First-principles data

2H-SiC (P63mc) was studied in r2SCAN, where its density equals 3.22 g/cm³ and its cohesive energy equals 6.44 eV/atom. Experiment gives it a density of 3.2 g/cm³ (2H wurtzite, single crystal, X-ray density, X-ray diffraction). Experiment gives SiC (phase not stated) a cohesive energy of 1183 kJ/mol, or 6.13 eV per atom.
Within vdW-DF3-opt2, 1T-tantalum diselenide is found to have a magnetic moment of 0.00 μB/atom.
Within HSE06, α-NaFeO2-type KBiSe2 is found to have a computed least direct gap of 2.11 eV. Experimentally, KBiSe2 (alloy, Fm-3m) has a band gap of 0.84 eV (diffuse reflectance).
trigonal RbNa(BF4)F (P3m1) was studied in PBEsol, where its density equals 3.21 g/cm³.
Within r2SCAN, Fe3Si (Pm-3m) is found to have a volume of 11.6 Å³/atom. When Fe3Si (Fm-3m) is measured, the volume is 11.34 Å³/atom (diffraction).
Within PBEsol, LiCaAuGe (F-43m) is found to have a density of 7.26 g/cm³ and a states at Fermi level of 0.05 per eV per atom.
Within r2SCAN, rhombohedral rhodium triphosphide (R-3c) is found to have a formation energy of -0.05 eV/atom.
Within r2SCAN+rVV10, triclinic tin(II) thiocyanate (P-1) is found to have a density of 2.86 g/cm³, an energy above competing phases of 360 meV/atom and a cohesive energy of 4.82 eV/atom.
Within r2SCAN+rVV10 with independent particles and HSE06's gap, at long wavelengths, Cs2AgI5 (Pmm2) is found to have a long-wave birefringence by independent particles of 1.742 and a long-wave refractive index by independent particles of 2.61.
Within r2SCAN with independent particles and HSE06's gap, where absorption reaches 1 per μm, orthorhombic Cs2CdTiSe4 (Fddd) is found to have a photon energy at which absorption reaches 1 per μm of 3.31 eV.
tetragonal silver bromide (P4/nmm) was studied in vdW-DF-cx, where its computed band gap equals 0.00 eV. In experiments on AgBr (Fm-3m), the band gap is 2.5 eV (powder, UV-vis diffuse reflectance).
Within r2SCAN, monoclinic lanthanum calcium oxyborate (Cm) is found to have a computed band gap of 4.95 eV.
rhombohedral LiBa2Au (R3m) was studied in r2SCAN, where its density equals 4.94 g/cm³ and its cohesive energy equals 2.69 eV/atom.
hexagonal Li3PdH3 (P6_3/m) was studied in r2SCAN, where its volume equals 12.2 Å³/atom.
rhombohedral LaPd2Ge (R-3m) was studied in r2SCAN, where its volume equals 20.8 Å³/atom.
rhombohedral AgCd2IO6 (R3) was studied in derived from a switching path (energies and Berry phases in r2SCAN), where its ideal switching field over the depolarising field P/ε0 equals 4.25 % and its depth of the polar well as a share of the barrier equals 48 %.